Sc₂GeSiO₇ (Cm), cell parameters taken from In₂GeSiO₇ by r²SCAN => theoretical band-gap energy 4.79 eV
Sc₃AlO₆ (R3) by MACE-MPA-0 (machine-learned potential) => modulus of rigidity (Hill average) 89.81 GPa, E_Hill 230.6 GPa, elastic constant C11 320.7 GPa, elastic constant C12 142.5 GPa, elastic constant C13 104.3 GPa, elastic constant C33 270.1 GPa
Mo₄Se₅Te₃ (Pm), biaxial ε_∥ = -1.5%, (001) plane by LDA => cell volume per atom 21.1 Å^3/atom
MgZnO₂ (Amm2) by PBE+D3 (remark: doubtful: it includes the strain energy of another functional's geometry) => enthalpy of formation -2.08 eV/atom
B2 CuZn by PBEsol (remark: doubtful) => average band velocity magnitude at E_F 13.53 10⁵ m/s
MoSSe, 2D sheet, biaxially strained in plane by +1% by PBEsol (remark: doubtful) => ionisation energy 5.32 eV
AuZnH2 (P4/mmm) by LDA (remark: doubtful: it includes the strain energy of another functional's geometry) => enthalpy of formation 0.50 eV/atom
HfTiI₈ (P2), -0.5% [010] uniaxial strain by PBE+D3(BJ) => strain energy per atom 0.080 meV per atom, σ (uniaxial, tension positive) -0.094 GPa
wurtzite ZnS (P63mc), +2% biaxial strain in the (10-10) plane, other dimensions held by HSE06@PBE => theoretical minimum direct band gap 2.939 eV [measured: unstrained ZnS (P63mc): band gap 3.87 eV]
gamma-CuCl, biaxial ε_∥ = +1.5%, (110) plane by PBE => volumetric mass density 4.070 g/cm^3, average nearest-neighbor distance 2.351 Å, minimum distance from Cu to its nearest neighbors 2.351 Å, largest Cu–ligand distance in the first coordination shell 2.369 Å, (110) out-of-plane strain -1.842 % [measured: unstrained CuCl (γ, zincblende, F-43m): density 4.14 g/cm³]
CaCl₂ (Fm-3m) by SCAN => modulus of rigidity (Hill average) 11.20 GPa, E_Hill 30.90 GPa, elastic constant C11 97.01 GPa, elastic constant C12 15.35 GPa, elastic constant C44 2.77 GPa
Zr₂Ti₃N₅ (C2/m) by PBEsol => enthalpy of formation -1.91 eV/atom
Ti₃AlN₄ (Pm-3m), cell parameters taken from Sc₃AlN₄ by LAK => total magnetic moment per atom 0.00 μB/atom
TiIr₃O₈ (Cmmm), +1% [001] uniaxial strain by SevenNet-0 (machine-learned potential) => cell volume per atom 11.0 Å^3/atom
delafossite CuInO₂ by PBE (remark: without LO-TO splitting) => highest phonon wavenumber at q = 0 (without LO–TO splitting) 626 cm^-1 [measured: highest zone-centre phonon 678 cm⁻¹ (3-layer polytype, powder, Raman)]
B3 MgO by rigid-ion Morse (force field) => Debye temperature Θ_D from the average sound velocity 482.4 K [measured: MgO (Fm-3m): Debye temperature 945 K (300 K, from elastic constants)]